Computed values

[SevenNet-l3i5 (machine-learned potential)] TaMoCo8Al2 in P3m1: ΔEf = -0.21 eV per atom
[r2SCAN] YNbGe in #139: V/N = 21.1 Å^3/atom
[rigid-ion Morse (force field)] kyanite (Al2SiO5) in P-1: V/N = 9.1 Å^3/atom [expt.: volume = 9.17 Å³/atom (298 K, diffraction)]
[r2SCAN] SrP in #194, relaxed from the NiAs structure type: V/N = 29.8 Å^3/atom [expt.: SrP (P-62m): volume = 28.14 Å³/atom (diffraction)]
[PBEsol] NbVN₂ in #25: V/N = 9.5 Å^3/atom
[TM] Si₂Ge₃ in #160, P = 3 GPa: calculated band gap = 0.44 eV [expt.: Si0.4Ge0.6 (alloy, amorphous): optical gap = 1.53 eV (film, hydrogenated (about 10 at.% H), E04 gap (absorption 10^4 cm-1), photothermal deflection spectroscopy)]
[r2SCAN] Mo₂Cr₂C₃ in #12: calculated density = 7.440 g cm⁻³, average nearest-neighbour interatomic distance = 1.996 Å, a = 10.08 Å, b = 3.023 Å, lattice constant c = 5.081 Å, lattice parameter β (conventional cell) = 106.8 °
[MGGAC] PrNi5 in P6/mmm: calculated band gap = 0.00 eV [expt.: band gap = 0 eV (hexagonal, a metal, no gap)]
[MS-B86bl] Ru₅Mo₃ in #123, at the lattice parameters of W₅Mo₃: DOS near EF (about ±0.2 eV) = 0.953 states/eV per atom
[r2SCAN] Ir₃SiO₈ in #71, at the lattice parameters of Ir₃RuO₈: DOS near EF (about ±0.4 eV) = 0.424 states/eV per atom
[MACE-MPA-0 (machine-learned potential)] CuAg in #11 (remark: doubtful): lowest zone-center optical phonon frequency (negative if imaginary) = 72.29 1/cm
[QSGW] krypton in #229: calculated smallest direct gap = 12.51 eV, median of the optical transition energies = 17.98 eV [expt.: Kr (Fm-3m): band gap = 11.6 eV (exciton series limit in absorption and reflection)]
[PBEsol] Rb₂CsRhF₆ in #225 (remark: doubtful): average electron effective mass = 1.48 m0
[HSE06] Mg₄SSe₂Te in #40: V/N = 27.0 Å^3/atom
[PET-MAD-S 1.6 (machine-learned potential)] AlB4Sb3As2 in R3m: ΔEf = 0.24 eV per atom
[LDA] Na2Pd3O4 in Immm: V/N = 11.7 Å^3/atom